First-principles data

ordered HfS1.75Se0.25 (No. 156), ε_biax = -0.75% in the (0001) plane by PBE+D3(BJ) -> harmonic average of the effective mass of holes over crystal directions 0.627 m0, energy difference ΔE with respect to the unstrained lattice 1.277 meV/atom, mean in-plane stress (negative in compression) -1.254 GPa
FeCoPtNi (No. 47) by revPBE -> DOS near E_F (about ±0.2 eV) 0.744 states/eV per atom, spin polarization P close to the Fermi level -57.04 %, maximum spin magnetic moment on a single atom 3.014 μ_B
MnNiTi2O6 (No. 146) by PBE (remark: not the ground state) -> maximum spin magnetic moment on a single atom 4.194 μ_B
CoGe3Ni2Si3 (No. 119) by PET-OMat-S (machine-learned potential) (remark: without LO-TO splitting) -> highest-frequency Γ mode without LO–TO splitting 319 cm⁻¹
RuCoNi2Si8 (No. 8), +3% axial strain in the [100] direction by PBE -> DOS near E_F (about ±0.4 eV) 0.282 states/eV per atom
Sc3Nb3Bi2 (No. 38), at a pressure of 2 GPa by PBE -> lattice parameter a 5.009 Å, lattice parameter b 6.123 Å, cell parameter along the c axis 10.86 Å, D_calc 8.291 g/cm^3, nearest-neighbor distance averaged over all atoms 2.931 Å, d_avg (Nb site to first-shell neighbours) 3.015 Å
TaSiGe2 (No. 115) by PBE (remark: without LO-TO splitting) -> highest-frequency Γ mode without LO–TO splitting 313 cm⁻¹
ordered Hg0.25Zn0.75S (No. 156), strained +3.38% in shear between [1-100] and [11-20] by WC -> harmonic average of the effective mass of holes over crystal directions 0.506 m0
ZnTlInO4 (No. 160) by PBE -> G_Hill 34.69 GPa, Young's modulus E in the Hill approximation 95.08 GPa, elastic stiffness c11 179.7 GPa, elastic stiffness c12 118.2 GPa, elastic stiffness c13 86.57 GPa, elastic stiffness c33 164.9 GPa
Sc2GaN3 (No. 139) by PBE (remark: doubtful: it includes the strain energy of another functional's geometry) -> E_form -1.23 eV/atom
rutile TiO2 (P42/mnm) by SevenNet-0 (machine-learned potential) -> V/N 10.7 Å³/atom [observed: volume 10.41 Å³/atom (diffraction)]
Fe2Pt3Ni3 (No. 99), ε_biax = -2% in the (001) plane by PBEsol -> magnetization M 1.14 Bohr magnetons per atom
monoclinic Ba2BiTaO6, ε_biax = +0.5% in the (001) plane by PBEsol -> calculated minimum vertical band gap 2.550 eV [observed: Ba2BiTaO6 (R-3): band gap 3.2 eV (film, 40 nm, optical absorption)]
NiBr2 (No. 136) by LDA (remark: doubtful: it includes the strain energy of another functional's geometry) -> E_form -0.57 eV/atom [observed: NiBr2 (CdCl2 type, R-3m): formation enthalpy -51.8 kcal/mol (298 K)]
CoAg2Cu (No. 25) by PBEsol -> DOS near E_F (about ±0.2 eV) 0.952 states/eV per atom, mean Fermi speed 2.707 10⁵ m/s, spin polarization P close to the Fermi level -67.93 %, maximum spin magnetic moment on a single atom 1.624 μ_B
HfTiO4 (Cm), +2% uniaxial strain along [010] by PBE -> maximum first-shell bond length around oxygen 2.358 Å, mean lateral strain ε_lat -0.520 %
Au5Cu3Sn8 (C2/m), +1.5% biaxial strain in the (001) plane, other dimensions held by r2SCAN -> DOS near E_F (about ±0.4 eV) 0.343 states/eV per atom, energy difference ΔE with respect to the unstrained lattice 5.678 meV/atom, mean in-plane stress (negative in compression) 2.692 GPa
Pb2In2O5 (No. 46) by r2SCAN -> calculated minimum vertical band gap 1.670 eV
ordered In0.5Ga0.5S0.75Se0.25 (No. 156) by revPBE+D3(BJ) (remark: doubtful: it includes the strain energy of another functional's geometry) -> E_form -0.62 eV/atom
Pb2CdSn3Te6 (No. 123), under uniaxial strain of +1% in the [110] direction, other dimensions fixed by MACE-MPA-0 (machine-learned potential) -> energy difference ΔE with respect to the unstrained lattice 0.873 meV/atom, tension-positive uniaxial stress 0.829 GPa
ordered PbZr0.5Hf0.5O3 (No. 123) by mBJ -> calculated energy band gap 3.48 eV
Al3V3N8 (No. 166) by PBE (remark: doubtful) -> average electron effective mass 0.94 m0
RuIr2NiSi8 (No. 8) by PBE -> D_calc 7.115 g/cm^3, nearest-neighbor distance averaged over all atoms 2.400 Å, lattice parameter a 13.38 Å, lattice parameter b 3.967 Å, cell parameter along the c axis 6.859 Å, conventional-cell β 99.61 deg
B2 TmZn by LDA -> DOS near E_F (about ±0.2 eV) 4.832 states/eV per atom, mean Fermi speed 0.699 10⁵ m/s, spin polarization P close to the Fermi level -89.00 %, maximum spin magnetic moment on a single atom 1.224 μ_B